DFT results

| compound | space group | case | theory | remark | result | observed |
|---|---|---|---|---|---|---|
| CdInPSe(11-20) surface | R3m, No. 160 | t_film = 10.5 Å | HSE | - | calculated band gap 1.91 eV | - |
| Ge9C | Cm | - | GGA-PBEsol | - | density of states within about 0.2 eV of the Fermi level 0.067 states/eV per atom; shear modulus (Hill average) 54.21 GPa; Young's modulus (Hill average) 132.1 GPa; Poisson's ratio (Hill average) 0.218; Vickers hardness (empirical estimate) 8.185 GPa; longitudinal speed of sound in a polycrystal 5.247 km/s | - |
| ε1-Cu3Ge | Pmmn | (001) surface, 4.5 Å film | r²SCAN | - | surface energy 0.95 J/m² | - |
| Fe2Pt2Ni5 | C2/m | - | EAM (force field) | - | volume 11.6 Å³ per atom | - |
| In2Te | P-3m1 | - | HSE | doubtful: it includes the strain energy of another functional's geometry | formation energy -0.24 eV per atom | In2Te (orthorhombic, Pnnm): formation enthalpy = -79.9 kJ/mol (298 K) |
| SmCo2Si2 | I4/mmm | (101) surface, 3.6 Å film | SOGGA | - | work function 4.66 eV | - |
| HfZrAg(110) surface | I4mm, No. 107 | t_film = 6.8 Å | GGA-PBEsol | - | calculated band gap 0.00 eV | - |
| Ga4BAs5 | R3m, No. 160 | neutral B monovacancy, 40-atom supercell, referenced to the pure elements | SG4 | doubtful: it includes the strain energy of another functional's geometry | formation energy 0.07 eV | - |
| Ti2In5 | P4/mbm, No. 127 | - | r²SCAN | - | formation energy -0.24 eV per atom | - |
| In2GaSb3 | P21 | Cd substituting for Ga, 1 in 4 | BEEF-vdW | doubtful: it includes the strain energy of another functional's geometry | substitution energy 0.54 eV | - |
| Mg5Ag2Zn | Pbam, No. 55 | neutral Mg monovacancy (next to 4 Ag, 8 Mg and 2 Zn), 32-atom supercell, referenced to the pure elements | r²SCAN | - | formation energy 0.55 eV | - |
| PuIr2 | Fd-3m | Zr substituting for Pu, 1 in 8 | LDA | doubtful: it includes the strain energy of another functional's geometry | substitution energy -0.03 eV | - |
| Nb2CuC MAX phase(11-20) surface | - | t_film = 7.8 Å | GGA-PBEsol | - | surface energy 2.38 J/m² | - |
| Zr5Se4 | I4/m, No. 87 | - | r2SCAN+SOC | doubtful: it includes the strain energy of another functional's geometry | formation energy -1.29 eV per atom | - |
| Ga7AlTe4Se4 | P3m1, No. 156 | Ge on the Ga site (site 5 of 7), substituted fraction x = 1/21 | HSE06+D3(BJ) | - | calculated widest gap near the Fermi level 0.766 eV; calculated gap between filled and empty levels 0.000 eV; largest spin moment on one atom 0.074 μB | - |
| Cu2IrBr6 | R-3, No. 148 | - | SevenNet-0 (machine-learned potential) | doubtful: it includes the strain energy of another functional's geometry | formation energy -0.40 eV per atom | - |
| Sc5Si2Te | Fmmm | neutral Si-on-Te antisite, 32-atom cell | LDA | - | density of states within about 0.4 eV of the Fermi level 1.250 states/eV per atom | - |
| KCuC2 | P4/mmm, No. 123 | - | r²SCAN | - | volume 22.3 Å³ per atom | KCuC2 (P42/mmc): volume = 22.92 Å³/atom (diffraction) |
| L12 NbIr3 | - | - | LDA+SOC | - | density of states within about 0.4 eV of the Fermi level 0.462 states/eV per atom | - |
| Sc6PtSe2 | P-62m, No. 189 | neutral Se self-interstitial, 27 atoms per supercell | r²SCAN | - | density of states within about 0.4 eV of the Fermi level 0.774 states/eV per atom | - |
| AcZn2VN4(100) surface | I-42m, No. 121 | t_film = 10.7 Å | HSE | - | calculated band gap 1.69 eV | - |
| TiSn4S7Se3 | P3m1, No. 156 | P on the Se site (site 1 of 3), dopant: P, 16.7% | HSE06+D3(BJ) | doubtful | net spin moment of the cell 0.125 μB; largest spin moment on one atom 0.045 μB | - |
| Fe6BGe2 | P-62m, No. 189 | Si on the Ge site, substituted fraction x = 1/6 | N12 | - | density of states within about 0.4 eV of the Fermi level 0.782 states/eV per atom; spin polarisation near the Fermi level -48.55 %; net spin moment of the cell 36.46 μB; largest spin moment on one atom 2.172 μB | - |
| La2PtCu3 | Fmmm, No. 69 | Ag on the Pt site, substituted fraction x = 1/6 | HSE | - | substitution energy 1.83 eV | - |